| Crystal | Symmetry | Case | Functional | Remark | Result | experiment |
|---|---|---|---|---|---|---|
| GeO$_3$Ti | P4mm | under 16 GPa | DFT (PBEsol) | doubtful | effective mass of electrons 0.87 mₑ | - |
| lanthanum iridium platinum silicide (LaIrPtSi$_2$) | P4/nmm | - | r2SCAN meta-GGA | - | formation energy -1.19 eV atom⁻¹ | - |
| titanium niobium sulfide (TiNbS) | P4/nmm | - | rev-vdW-DF2 | - | DOS within ~0.2 eV of E$_F$ 0.599 states/eV per atom | - |
| Ti3ZrBi2P2 | P-3m1 | P3m1 order with 4% unlike pairs | r2SCAN-L | doubtful: a label or description may not fit the structure that was computed | DOS within ~0.4 eV of E$_F$ 0.523 states/eV per atom | - |
| nickel selenide (NiSe$_2$) | P$\bar{3}$m1 | - | OFR2 | doubtful: it includes the strain energy of another functional's geometry | formation energy -0.35 eV atom⁻¹ | NiSe2 (Pa-3): formation enthalpy -108.78 kJ/mol |
| gamma-CsPbI3 | Pnma | -0.75% biaxial strain in the (001) plane | DFT (PBEsol) | - | average volume per atom 43.1 Å3/atom | unstrained CsPbI3 (Pnma): volume 44.51 Å³/atom (295 K, diffraction) |
| intermetallic Fe$_4$Co$_2$PtNi$_3$ | Amm2 | under 12 GPa | vdW-DF2 | - | DOS within ~0.2 eV of E$_F$ 0.899 states/eV per atom; spin polarization P close to the Fermi level -19.31 %; maximum spin magnetic moment on a single atom 2.553 μB | - |
| intermetallic CoIn$_2$ | Fddd | under 10 GPa | mBEEF | - | DOS within ~0.4 eV of E$_F$ 0.762 states/eV per atom | - |
| ZnGa2SSe3 | P1 | - | DFT (PBEsol) | - | average volume per atom 22.9 Å3/atom | - |
| barium zirconium titanium oxide (Ba$_3$ZrTi$_2$O$_9$) | Pmm2 | under 3 GPa | HSE06 hybrid DFT | - | calculated smallest valence-to-conduction band gap at the same k-point 3.963 eV | - |
| Nb7Sn | I4/mmm | -1.2% biaxial strain in the (110) plane | MACE-MPA-0 (machine-learned potential) | - | ΔE vs. the undeformed cell 3.768 meV/atom; average in-plane stress (tensile positive) -2.733 GPa | - |
| Bi$_2$NbSi$_2$Zr | P4mm | [001] axis strained uniaxially by -1.2% | PBEsol+DMFT | - | highest long-lived on-site d-electron moment in the paramagnetic (PM) phase 0.081 μB; maximum instantaneous local moment of a d shell 1.740 μB; quasiparticle mass renormalisation 1.040 | - |